SrScRhS4 (space group Pnma) by r2SCAN -> formation energy from the elements -1.7 eV per atom
zinc vanadium nitride (ZnVN2) (space group Pna2_1) by r2SCAN -> bulk modulus B0 177 GPa
Mn2Sc2Se5 (space group Cm) by r²SCAN+rVV10 -> calculated density 4.79 g/cc, energy relative to competing phases 18 meV per atom, energy of cohesion 4.70 eV per atom
CaFe8In4V2O24 (space group P-3m1) by r²SCANh -> calculated bandgap 2.6 eV
K2TiTe3 (space group Cmc21) by r²SCANh -> formation energy from the elements -1.1 eV per atom
Mn3CoNi2 intermetallic (space group C2/m), (001) surface by r2SCAN -> surface formation energy 2.0 J/m2
silicon nitride (space group Pmn2_1) by r2SCAN -> calculated density 3.22 g/cc, energy of cohesion 5.89 eV per atom [lab value: Si3N4 (α, P31c): cohesive energy 3993.2 kJ/mol; Si3N4 (β, P63/m): density 3.192 g/cm³ (single crystal, flotation)]
CsRb2TlAt4 (space group Pmm2) by HSE06 -> calculated bandgap 2.9 eV
SrCr3Si (space group Pmmn) by r2SCAN (remark: the magnetic order is undecided) -> largest local moment 2.91 μ_B, saturation magnetization 0.07 T, magnitude of the spin polarisation P at the Fermi energy 6 %
NiSe2 (space group Pnma) by r²SCAN+rVV10 -> largest local moment 0.69 μ_B, saturation magnetization 0.00 T, magnitude of the spin polarisation P at the Fermi energy 0.00 %, E(lowest non-FM order) − E(FM) -23 meV per magnetic atom
MgAl2Se4 (space group P-3m1) by HSE06 -> calculated bandgap 2.1 eV
tungsten iron boride (WFe2B4) (space group Immm) by r2SCAN -> calculated density 9.61 g/cc, energy relative to competing phases 58 meV per atom, energy of cohesion 6.25 eV per atom, Fermi-level density of states 0.30 per eV per atom
strontium cadmium germanide (SrCdGe) (space group Pnma), start: HSE06 by G0W0@HSE06 with spin-orbit coupling -> signed inversion gap at the G0W0 level (negative when bands are inverted) 0.24 eV, lasting inversion energy from one-shot GW 0.24 eV
LiBa2LaBe2(CO3)6 (space group C2) by r2SCAN -> formation energy from the elements -2.2 eV per atom
niobium rhenium zinc silicide (Nb4ReZnSi9) (space group C2) by r2SCAN -> bulk modulus B0 189 GPa
WNF (space group P2_1/c) by r²SCAN+rVV10 -> calculated density 9.64 g/cc, energy relative to competing phases 4 meV per atom, energy of cohesion 6.17 eV per atom
xenotime-type lutetium phosphate by DD-r²SCANH with spin-orbit coupling -> calculated bandgap 9.9 eV [lab value: band gap 8.27 eV (approximate value)]
Sc3Fe2RuGa9 intermetallic (space group P4/mmm), (110) surface by r2SCAN -> surface formation energy 1.4 J/m2
KP3I4 (space group P2_1/c) by r²SCAN+rVV10 -> bulk modulus B0 12 GPa
strontium ruthenium oxide (Sr3RuO5) (space group P4/nbm) by r2SCAN (remark: the magnetic order is undecided) -> magnetization M 0.2 Bohr magnetons per atom
calcium oxide (Ca3O2) (space group P-3m1) by r2SCAN -> volume 18 A^3/atom
AcThPO2 (space group P3m1) by r2SCAN -> magnetization M 0.0 Bohr magnetons per atom
MnAlSi (space group I4mm) by r2SCAN -> volume 12 A^3/atom
chromium niobium tungsten oxide (CrNb5WO4) (space group P4/mmm) by r2SCAN -> magnetization M 0.0 Bohr magnetons per atom
cobalt iron germanide (Co2FeGe) (space group Cmcm) by r2SCAN -> magnetization M 1.5 Bohr magnetons per atom [lab value: Co2FeGe (full-Heusler, Fm-3m): saturation moment per atom 1.385 μB]
strontium copper arsenide (SrCu4As2) (space group R-3m), (10-17) surface by r2SCAN -> WF 4.1 eV
CrVSiO5 (space group C2/c) by HSE06 -> calculated minimum vertical gap between the valence and conduction bands 3.42 eV
rhodium zinc germanide (Rh4Zn3Ge) (space group Im-3m) by r2SCAN (remark: the crystal is unstable) -> energy to release solid Zn 0.98 eV per Zn atom
hafnium platinum carbide (Hf3PtC2) (space group P-3m1) by r2SCAN -> magnetization M 0.0 Bohr magnetons per atom
Sc4Mg3Ag3 (space group R-3m) by r2SCAN -> calculated density 4.63 g/cc, energy relative to competing phases 19 meV per atom, energy of cohesion 3.14 eV per atom, Fermi-level density of states 0.66 per eV per atom
zirconium tungsten nitride (Zr2W3N6) (space group P6_3/mcm) by r²SCAN+rVV10 -> magnetization M 0.0 Bohr magnetons per atom
PtSi2P4 (space group P-3) by r²SCAN+rVV10 -> calculated minimum vertical gap between the valence and conduction bands 0.84 eV